DFT results

HSE06+D3 run on InGaS3 (space group Cmc21) finished: calculated band gap = 2.86 eV [expt.: InGaS3 (P61): band gap 2.73 eV (imaging spectroscopic ellipsometry)]
r2SCAN+rVV10 run on Hg2GeO4 (space group Fddd) finished: volume = 14.3 Å³/atom [expt.: volume 14.35 Å³/atom (diffraction)]
r2SCAN+U, scaled to measurement run on pyrochlore lutetium titanate (space group Fd-3m), ion: Mn4+ finished: energy of Mn⁴⁺'s ²E line from r2SCAN+U = 1.84 eV
r²SCAN run on Na3AlF6 (space group P21/c) finished: volume = 11.5 Å³/atom [expt.: volume 11.74 Å³/atom (diffraction)]
r²SCAN run on LiSrPtSb (space group F-43m), (110) slab finished: surface energy = 0.03 J/m2
PET-OMat, on slabs that it relaxed and DFT didn't run on NaTaN2 (space group R-3m) finished: mean surface energy of the equilibrium shape, from slabs that a learned potential alone relaxed = 0.76 J/m², share of the equilibrium shape on its main form of face, from slabs that a learned potential alone relaxed = 92 %, flatness of the equilibrium shape, from slabs that a learned potential alone relaxed = 1.04, elongation of the equilibrium shape, from slabs that a learned potential alone relaxed = 1, sphericity of the equilibrium shape, from slabs that a learned potential alone relaxed = 0.83
PBEsol run on HfO2: polar orthorhombic HfO2 with 1 La and 1 Zr added, and 2 Hf and 1 O removed, in charge state −2, structure 7a9805 finished: energy from the start = -0.19 eV
HSE06 run on Cs2CaMgCl6 (space group P-3m1) finished: calculated least direct gap = 6.65 eV
rev-vdW-DF2 run on SrAs2O6 (space group P-31m) finished: magnetic moment = 0.00 μB/atom
golden-rule ionisation rates on PBE orbitals with energies matched to HSE06 run on 0.5 µm thick AlGaAs2 layer with a doping concentration of 5 × 10¹⁶ cm⁻³ finished: electrons' ionisation threshold = 3.28 eV
r2SCAN+rVV10 run on FeTiTe (space group F-43m) finished: calculated band gap = 1.29 eV
r2SCAN+rVV10 run on SrPb(BO3)2 (space group R-3) finished: density-of-states mass of the electrons = 1.02 mₑ, electron mass in the lightest direction = 0.69 mₑ, electron mass in the heaviest direction = 2.80 mₑ, electrons' distance to the next band at their edge = 4.32 eV, density-of-states mass of the holes = 7.88 mₑ, hole mass in the lightest direction = 2.35 mₑ
r2SCAN+rVV10 run on Li4SnSe4 (space group Pnma) finished: volume = 22.6 Å³/atom [expt.: volume 22.50 Å³/atom (173 K, diffraction)]
r²SCAN run on CaBeO2 (space group I-42d) finished: formation energy = -2.91 eV/atom
r²SCAN run on configuration 004673 of 1 C and 1 O on Ru(0001) finished: energy from the start = -1.29 eV
r²SCAN run on MgZrTeO6 (space group P312) finished: density = 5.19 g/cm³, cohesive energy = 5.27 eV/atom
vdW-DF-cx run on La2SbI2 (space group P-3m1) finished: exfoliation energy = 13.5 meV/Å²
HSE06 run on NaIrS2 (space group R-3m) finished: calculated least direct gap = 2.29 eV
r2SCAN+rVV10 run on CsRbCu4O3 (space group C2/m), spin polarisation off finished: calculated band gap = 1.24 eV
HSE06 run on Cu5TeCl3 (space group R3m) finished: calculated least direct gap = 1.34 eV
PBEsol run on Si: silicon with 5 H added, structure 264a6f finished: energy from the start = -0.03 eV
PBE bands corrected to HSE06 with PBE electron-phonon scattering, in energy-diffusion and device equations run on 10 µm, 5×10¹⁵ cm⁻³ doped 3C-SiC drift region finished: breakdown voltage = 751 V
r²SCAN run on TiCuH (space group P4/nmm) finished: density = 6.11 g/cm³, energy above competing phases = 41 meV/atom, cohesive energy = 3.93 eV/atom, states at Fermi level = 0.41 per eV per atom
r²SCAN run on TiCuGe2 (space group I4/mmm) finished: formation energy = -0.27 eV/atom